Calculations on SnGeSi2O8 (Immm) with GGA-PBEsol yield a hole effective mass (harmonic mean over directions) of 1.311 m_e, an arithmetic mean of the Voigt and Reuss shear moduli of 140.4 GPa, an E_Hill of 354.2 GPa, a highest zone-center phonon frequency of the computed cell of 878.1 cm⁻¹, an energy relative to the composition-weighted average of GeSiO4 and SnSiO4 in their Cmmm forms of 22.41 meV per atom and a speed of sound (shear waves, polycrystal) of 5.015 km s⁻¹.
With GGA-PBEsol, we obtain for the MgHg4S5(100) surface (I-4m2) (8.3 Å film) a calculated band gap of 0.94 eV.
Calculations on the LiSbTe2(100) surface (P-421m) (14.6 Å film) with r²SCAN (remark: doubtful: it includes the strain energy of another functional's geometry) yield a γ_surf of 0.15 J m-2.
With GGA-PBEsol, we obtain for HfZr2Si3N8 (Pm) a mean atomic volume of 13.1 Å3/atom.
Calculations on AlBN2 (P-4m2) with r2SCAN+D3(BJ) yield a highest zone-center phonon frequency of the computed cell of 959.5 cm⁻¹.
Calculations on a chlorine dopant on a carbon site (next to 3 Hf and 3 Zr) in HfZr4C2N3 (Cm) (1 in 6) with r²SCAN yield a density of states within about 0.4 eV of the Fermi energy of 0.270 states/eV per atom.
Calculations on a sheet of GeSb2S2Te2 (R3m) (2 layers) with HSE03 (remark: doubtful) yield a conduction band minimum below the vacuum level of 6.01 eV.
Calculations on a silicon dopant on an arsenic site (site 2 of 6) in GaAl5As6 (Cm) (1 in 18) with GGA-PBE yield a unit-cell parameter a of 15.06 Å, a b lattice parameter of 4.048 Å, a unit-cell edge length c of 9.675 Å, an avg. dopant–NN distance (4 neighbors) of 2.436 Å and a change in average atomic volume of 0.038 %.
Calculations on Li4Zn4Sb3P (P-43m) with PET-MAD-S 1.6 (machine-learned potential) yield a formation enthalpy of -0.48 eV atom⁻¹.
Calculations on the zinc-blende AlN(110) surface (6.2 Å film) with HSE06@PBE yield a conduction band minimum below the vacuum level of 2.97 eV. In experiments on AlN (phase not stated), the electron affinity is 1.9 eV (clean surface, approximate).
Calculations on an indium dopant on a tin site in a sheet of SnO (25% In) with GGA-PBE yield a workfunction of 4.55 eV.
With PBE+D3, we obtain for the cubic Na2S(111) surface (11.3 Å film) a calculated band gap of 2.61 eV.
With GGA-PBE, we obtain for RuNiSi4 (P4/mmm) a density of states within about 0.2 eV of the Fermi energy of 0.355 states/eV per atom, an arithmetic mean of the Voigt and Reuss shear moduli of 44.40 GPa, an E_Hill of 121.7 GPa, a stiffness matrix element C11 of 201.7 GPa, a stiffness matrix element C12 of 113.5 GPa and a stiffness matrix element C13 of 145.3 GPa.
With MACE-MPA-0 (machine-learned potential), we obtain for CuNiCo4S8 (F-43m) an energy relative to the composition-weighted average of CuCo2S4 and NiCo2S4 in their Fd-3m forms of 8.750 meV per atom.
With r²SCAN, we obtain for a neutral Pt vacancy (next to 3 In and 6 Y) in YPtIn (P31m) (27-atom cell) a mean outward NN displacement Δr around the defect of 0.023 Å and a max. displacement of host atoms of 0.064 Å.
Calculations on a neutral O interstitial in δ-MoN (P63mc) (32-atom cell) with RPBE yield a density of states within about 0.4 eV of the Fermi energy of 0.425 states/eV per atom.
Calculations on TaNbCN (R3m) with GGA-PBEsol yield a mean atomic volume of 10.8 Å3/atom.
With RPBE, we obtain for WC-type TaC (P-6m2) (remark: doubtful: it includes the strain energy of another functional's geometry) a formation enthalpy of -0.22 eV atom⁻¹. As measured, TaC (cubic face-centered, Fm-3m) has a formation enthalpy of -34 kcal/mol.
Calculations on the (0001) surface of Ti (P6/mmm) (13.0 Å film) with GGA-PBEsol yield an average distance from each atom to its closest neighbor of 2.666 Å, a geometric slab thickness excluding atomic radii of 10.87 Å and a smallest interatomic separation of 2.602 Å.
With LDA, we obtain for the neutral phosphorus vacancy in Al2AsP (P-4m2) (64-atom cell) a mean outward NN displacement Δr around the defect of -0.188 Å and a max. displacement of host atoms of 0.206 Å.
With PET-MAD-S 1.6 (machine-learned potential), we obtain for CdHg3Te4 (P-43m) a θ_D^el of 109.8 K.
With r²SCAN, we obtain for the rutile TiO2(101) surface (P42/mnm) (9.9 Å film) a conduction band minimum below the vacuum level of 4.49 eV. As measured, TiO2 (rutile, P42/mnm) has an electron affinity of 3.9 eV (approximate).
With r²SCAN, we obtain for Li5Al4 (C2/m) a unit-cell parameter a of 7.718 Å, a b lattice parameter of 4.450 Å and a unit-cell edge length c of 8.391 Å.
With LDA, we obtain for the neutral nitrogen vacancy (next to 2 In and 4 Sc) in Sc3InN4 (I4/mmm) (32-atom cell) a calculated electronic gap between occupied and empty levels of 0.000 eV.
Calculations on a 2D form of W2S3Se (P2/m) (2 layers) with LDA yield a conduction band minimum below the vacuum level of 3.90 eV.
With HSEsol, we obtain for a 2D form of WMoSe4 (Pmma) (2 layers) a conduction band minimum below the vacuum level of 3.82 eV.
With GGA-PBEsol, we obtain for the neutral oxygen vacancy (next to 1 Mg and 3 Zn) in MgZnO2 (Ima2) (32-atom cell) a mean outward NN displacement Δr around the defect of -0.130 Å and a max. displacement of host atoms of 0.256 Å.
Calculations on the neutral arsenic self-interstitial in Ta2Nb4AsP5 (Cm) (36-atom cell) with r²SCAN yield a calculated electronic gap between occupied and empty levels of 0.000 eV.
Calculations on the Co2GeSi(100) surface (P21) (13.6 Å film) with GGA-PBE yield a workfunction of 4.52 eV.
Calculations on Ag3In2BiO6 (C2/m) with HSE yield a calculated band gap of 2.86 eV.
Calculations on the (110) surface of vacancy-ordered double perovskite Cs2SnCl6 (Fm-3m) (7.3 Å film) with GGA-PBEsol yield a calculated band gap of 2.92 eV. Measurements on bulk Cs2SnCl6 (Fm-3m) find an optical gap of 4.66 eV (diffuse reflectance).
Calculations on the MgNiO2(11-20) surface (R-3m) (4.5 Å film) with GGA-PBEsol yield a conduction band minimum below the vacuum level of 3.94 eV.